Calculated properties

B20 RuGe (space group P213) by PBEsol+DMFT => largest local d moment surviving at long times in the paramagnet 0.084 μB, maximum instantaneous local moment of a d shell 1.468 μB
Y4Sc3InN8 (space group P2/m) by r2SCAN => calculated largest energy gap near the Fermi level 0.808 eV, calculated energy gap between occupied and unoccupied states 0.808 eV
TiSTe (space group R-3m, No. 166), 2D sheet, 1L by HSE06+D3(BJ) (remark: doubtful) => workfunction 4.51 eV
CrSeI (space group P21/m) by TM (remark: doubtful) => me* 1.43 m0
Mn-Co-Zn compound Mn2CoZn, (110) slab, ≈8-Å-thick layer by r2SCAN => net magnetic moment μ 2.13 μB/atom
Mo4Co3 (space group Cmmm), neutral Co-on-Mo antisite (14-fold site), 28-atom cell, Co-rich by r2SCAN+rVV10 => formation enthalpy 0.08 eV
Nb-Ta-Mo compound NbTa7Mo (space group Imm2, No. 44) by PBEsol => DOS within ~0.4 eV of EF 1.193 states/eV per atom, GH 70.75 GPa, isotropic Young's modulus in the Voigt–Reuss–Hill (VRH) scheme 190.9 GPa, highest Γ-point phonon frequency of the simulation cell 195.5 cm-1, mixing energy relative to NbMo8 and NbTa8 in the I4/mmm structure -38.32 meV per atom, Poisson's ratio (Hill) 0.349
ZrNi2Si2 (zirconium nickel silicide) (space group I4/mmm, No. 139), Ge_Ni, 1 of 10 replaced by HSE06 => DOS within ~0.4 eV of EF 0.300 states/eV per atom
MnBiO4 (manganese bismuth oxide) (space group I4_1/amd, No. 141) by r2SCAN+rVV10 => V/N 13.8 Å³/atom
MoIr3 (space group P63/mmc) by r2SCAN => lattice parameter a 5.504 Å, unit cell dimension c 4.386 Å; vs experiment: a = 5.487, c = 4.385 Å (polycrystal, X-ray powder diffraction)
MoNbSe2Te2 (space group P-6m2, No. 187), Ta_Nb, 1 of 4 replaced by r2SCAN (remark: doubtful: the cells may differ in a second way, such as a distortion that only some of them made, so their differences needn't come from the stated change) => DOS within ~0.4 eV of EF 0.557 states/eV per atom
Fr2TaCl6 (francium tantalum chloride) (space group Fm-3m, No. 225), (111) face, 18.0 Å thick by HSEsol => calculated E_gap 0.00 eV
CoSn8 (space group P-62m), (10-10) surface, 6.9 Å film by r2SCAN (remark: doubtful) => DOS within ~0.2 eV of EF 0.469 states/eV per atom
Ti-Fe compound Ti2Fe (space group I4/mmm, No. 139), (101) face, 8.4 Å thick by r2SCAN => DOS within ~0.2 eV of EF 0.866 states/eV per atom
Ba2Ta15O32 (barium tantalum oxide) (space group R-3, No. 148) by PBEsol => compression modulus 136 GPa
Co2Ni3 (space group C2/m) by HSE06 (remark: doubtful: the cell isn't fully relaxed) => net magnetic moment μ 1.30 μB/atom
La8Al2Ge (space group C2/m) by r2SCAN => lattice parameter a 19.18 Å, b 5.369 Å, unit cell dimension c 6.995 Å, theoretical density 5.979 g/cc, average nearest-neighbor distance 3.185 Å, angle β between the conventional lattice vectors a and c 107.3 degrees
Ga4InP4As (space group Cm, No. 8), (010) face, 3.9 Å thick by PBEsol => calculated Eg^dir 1.845 eV
BaIrGa2 (space group P63/mmc) by r2SCAN => lattice parameter a 4.297 Å, unit cell dimension c 11.85 Å
Y6AsSe5 (space group C2/m, No. 12) by r2SCAN+SOC => DOS within ~0.4 eV of EF 0.420 states/eV per atom
Co-Ni-Zn compound Co2Ni8Zn (space group C2/m, No. 12), (100) face, 18.2 Å thick by PBEsol => average nearest-neighbor distance 2.403 Å, slab thickness between the outermost nuclei 17.35 Å, min. internuclear distance 2.306 Å
NbPtSi (space group Pnma), (001) surface, 3.7 Å film by LDA => workfunction 4.32 eV
Mg-Y-Cu compound Mg3Y2Cu (space group R-3m, No. 166), Ag_Cu, 1 of 4 replaced by r2SCAN => DOS within ~0.4 eV of EF 0.821 states/eV per atom
Mn-Fe-Co-Ni compound MnFeCoNi (space group I-4m2, No. 119), neutral Fe_Ni, periodic cell with 32 atoms by PBEsol (remark: doubtful) => average nearest-neighbor outward relaxation at the defect site -0.012 Å, maximum host-atom displacement Δr_max 0.029 Å